Comparing methods with experiment: formation energy

CH2N4 (P1)
- calculated, HSE06+D3(BJ): 0.145 eV/atom
- calculated, rev-vdW-DF2: 0.109 eV/atom
- calculated, r2SCAN+D3(BJ): 0.149 eV/atom
- calculated, PET-OMAD-S+D3(BJ) (machine-learned potential): 0 eV/atom
- calculated, PET-OMat-S+D3(BJ) (machine-learned potential): 0.045 eV/atom
- expt.: 236 kJ/mol, or 0.3494 eV/atom (formation enthalpy, quoted from the NIST WebBook)
- expt.: 237.1 kJ/mol, or 0.3511 eV/atom (formation enthalpy, quoted from the NIST WebBook)

D024 ThPd3
- calculated, r2SCAN meta-GGA: -0.948 eV/atom
- calculated, MACE-MPA-0 (machine-learned potential): -0.949 eV/atom
- calculated, DFT (PBEsol): -0.939 eV/atom
- expt.: -344 kJ/mol, or -0.892 eV per atom (formation enthalpy, give or take 0.033, by high-temperature direct synthesis calorimetry)
- expt.: -344.4 kJ/mol, or -0.8924 eV/atom (formation enthalpy, high-temperature direct synthesis calorimetry)

ZrMn2 (P63/mmc)
- calculated, r2SCAN meta-GGA: -0.171 eV/atom
- expt.: -74.1 kJ/mol, or -0.256 eV/atom (formation enthalpy, powder, high-temperature direct synthesis calorimetry)
- expt.: -66.6 kJ/mol, or -0.2301 eV/atom (formation enthalpy, high-temperature drop calorimetry)

KHCO2 (Cmcm)
- calculated, r2SCAN meta-GGA: -1.378 eV/atom
- calculated, HSE06 hybrid DFT: -1.342 eV/atom
- calculated, vdW-DF-cx: -1.447 eV/atom
- calculated, DFT-LDA: -1.509 eV/atom
- calculated, DFT (PBEsol): -1.333 eV/atom
- expt.: -679.7 kJ/mol, or -1.409 eV/atom (formation enthalpy, 298.15 K, critically evaluated thermochemical data)

MgHg2 (I4/mmm)
- calculated, MACE-MPA-0 (machine-learned potential): -0.122 eV/atom
- calculated, r2SCAN meta-GGA: -0.131 eV/atom
- calculated, DFT (PBEsol): -0.216 eV/atom
- calculated, DFT (PBE): -0.141 eV/atom
- expt.: -60.5 kJ/mol, or -0.209 eV/atom (formation enthalpy, 298 K, Knudsen effusion mass spectrometry)

AlO(OH) (Cmc21)
- calculated, rVV10: -2.433 eV/atom
- calculated, MACE-MPA-0+D3(BJ) (machine-learned potential): -2.528 eV/atom
- calculated, PBE+D3(BJ): -2.37 eV/atom
- calculated, r2SCAN meta-GGA: -2.492 eV/atom
- calculated, PBE0: -2.409 eV/atom
- expt.: -995.3 kJ/mol, or -2.579 eV/atom (formation enthalpy, powder, high-temperature oxide-melt calorimetry)
- expt.: -994.2 kJ/mol, or -2.576 eV/atom (formation enthalpy, powder, 298 K, high-temperature oxide-melt drop solution calorimetry)
- expt.: -996.1 kJ/mol, or -2.581 eV/atom (formation enthalpy, calorimetry)

Eu2Ti2O7 (Fd-3m)
- calculated, r2SCAN meta-GGA: -3.344 eV/atom
- expt.: -3647 kJ/mol, or -3.436 eV/atom (formation enthalpy, powder, 298.15 K, oxide melt solution calorimetry)

zinc-blende InP
- calculated, DFT (PBE): -0.24 eV/atom
- calculated, PBE0: -0.36 eV/atom
- calculated, DFT (PBEsol): -0.21 eV/atom
- calculated, r2SCAN meta-GGA: -0.378 eV/atom
- calculated, DFT-LDA: -0.22 eV/atom
- expt.: -85 kJ/mol, or -0.44 eV/atom (formation enthalpy, cubic)
- expt.: -88.7 kJ/mol, or -0.46 eV/atom (formation enthalpy, 298 K)
- expt.: -75 kJ/mol, or -0.39 eV/atom (formation enthalpy, 298 K, thermochemical tables)
- expt.: -22 kcal/mol, or -0.477 eV/atom (formation enthalpy)

Mn2O3 (Ia-3)
- calculated, r2SCAN meta-GGA: -2.082 eV/atom
- calculated, r2SCAN+U: -2.01 eV/atom
- calculated, OFR2: -1.839 eV/atom
- calculated, DFT-LDA: -1.792 eV/atom
- calculated, DFT (PBEsol): -1.681 eV/atom
- expt.: -959 kJ/mol, or -1.988 eV/atom (formation enthalpy, cubic)
- expt.: -958 kJ/mol, or -1.99 eV/atom (formation enthalpy, cubic, 298 K)
- expt.: -957 kJ/mol, or -1.98 eV/atom (formation enthalpy, Sc2O3 type, 298 K)

LaZn (Pm-3m)
- calculated, r2SCAN meta-GGA: -0.333 eV/atom
- calculated, DFT (PBEsol): -0.283 eV/atom
- calculated, DFT (PBE): -0.311 eV/atom
- calculated, DFT-LDA: -0.272 eV/atom
- calculated, r2SCAN+rVV10: -0.326 eV/atom
- expt.: -60 kJ/mol, or -0.311 eV per atom (formation enthalpy, give or take 0.053, at 298 K, by solution calorimetry in tin)
- expt.: -59.99 kJ/mol, or -0.3109 eV/atom (formation enthalpy, powder, 298 K, solution calorimetry in liquid tin)

Li2CuO2 (Immm)
- calculated, DFT (PBEsol): -1.414 eV/atom
- calculated, SevenNet-l3i5 (machine-learned potential): -1.379 eV/atom
- calculated, DFT (PBE): -1.387 eV/atom
- calculated, HSE06 hybrid DFT: -1.494 eV/atom
- calculated, PBE+D3: -1.437 eV/atom
- expt.: -778.2 kJ/mol, or -1.613 eV/atom (formation enthalpy, powder, 298 K, oxide melt drop solution calorimetry)
- expt.: -780.6 kJ/mol, or -1.618 eV/atom (formation enthalpy, powder, 298 K, HCl solution calorimetry at room temperature)

MgSiO3 (Pbca)
- calculated, r2SCAN meta-GGA: -3.068 eV/atom
- expt.: -1545.1 kJ/mol, or -3.2028 eV/atom (formation enthalpy, enstatite, 298 K)